Computed values

DFT-r2SCAN run on LuCu6S8 (Fm-3m) finished: D_calc = 4.039 g/cm³, average nearest-neighbour interatomic distance = 2.323 Å, unit-cell edge length a = 11.02 Å, S-site bond length averaged over the 3 nearest neighbours = 2.294 Å
DFT-r2SCAN run on Ga2 S1 Sb2 Te5 (Cm) finished: D_calc = 4.876 g/cm³, average nearest-neighbour interatomic distance = 2.638 Å, unit-cell edge length a = 13.85 Å, b = 4.068 Å, lattice constant c = 13.47 Å, conventional unit cell angle β = 109.0 °
DFT-r2SCAN run on Hf1 Ta3 V4 (Cmmm) finished: D_calc = 11.83 g/cm³, average nearest-neighbour interatomic distance = 2.713 Å, unit-cell edge length a = 6.366 Å, b = 12.76 Å, lattice constant c = 3.197 Å, V-site bond length averaged over the 14 nearest neighbours = 2.947 Å
DFT-r2SCAN run on Ge1 Rh1 S1 (P21/c) finished: D_calc = 6.980 g/cm³, average nearest-neighbour interatomic distance = 2.357 Å, unit-cell edge length a = 5.933 Å, b = 5.961 Å, lattice constant c = 5.987 Å, conventional unit cell angle β = 111.1 °
DFT-r2SCAN run on Li3MgMo2Pd18 (I4mm) finished: D_calc = 10.14 g/cm³, average nearest-neighbour interatomic distance = 2.713 Å, unit-cell edge length a = 5.503 Å, lattice constant c = 23.28 Å, Mo-site bond length averaged over the 12 nearest neighbours = 2.727 Å
DFT-r2SCAN run on In2 La2 N2 Pd1 Pt1 (P21/m) finished: D_calc = 8.810 g/cm³, average nearest-neighbour interatomic distance = 2.363 Å, unit-cell edge length a = 7.872 Å, b = 3.938 Å, lattice constant c = 10.18 Å, conventional unit cell angle β = 90.10 °
DFT-PBEsol run on Na1 Sc1 Te2 (R-3m) finished: D_calc = 4.788 g/cm³, average nearest-neighbour interatomic distance = 2.981 Å, unit-cell edge length a = 4.170 Å, lattice constant c = 22.33 Å, Sc-site bond length averaged over the 6 nearest neighbours = 2.914 Å
DFT-r2SCAN run on CsCl-type AgLa (Pm-3m) finished: D_calc = 7.383 g/cm³, average nearest-neighbour interatomic distance = 3.304 Å, unit-cell edge length a = 3.815 Å, Ag-site bond length averaged over the 8 nearest neighbours = 3.304 Å [measured: a = 3.792 Å (1.8 K, neutron diffraction)]
DFT-HSE06 run on Ag2 Sr1 Te2 (I4/mmm) finished: D_calc = 6.632 g/cm³, average nearest-neighbour interatomic distance = 3.040 Å, unit-cell edge length a = 4.300 Å, lattice constant c = 15.13 Å, minimum Ag–neighbor distance d_min = 2.915 Å
DFT-r2SCAN run on Cs4 Sb3 Tl1 (Pmm2) finished: D_calc = 4.654 g/cm³, average nearest-neighbour interatomic distance = 3.452 Å, unit-cell edge length a = 4.688 Å, b = 6.007 Å, lattice constant c = 13.95 Å, Sb-site bond length averaged over the 2 nearest neighbours = 2.935 Å
DFT-r2SCAN run on Co3CuAl3 (R3m) finished: D_calc = 6.011 g/cm³, average nearest-neighbour interatomic distance = 2.510 Å, unit-cell edge length a = 2.678 Å, lattice constant c = 42.87 Å, Co-site bond length averaged over the 12 nearest neighbours = 2.581 Å
r2SCAN+D3(BJ) run on C5H4N2S2 (P21/m) finished: D_calc = 1.686 g/cm³, average nearest-neighbour interatomic distance = 1.240 Å, unit-cell edge length a = 6.311 Å, b = 6.419 Å, lattice constant c = 7.946 Å, conventional unit cell angle β = 107.1 °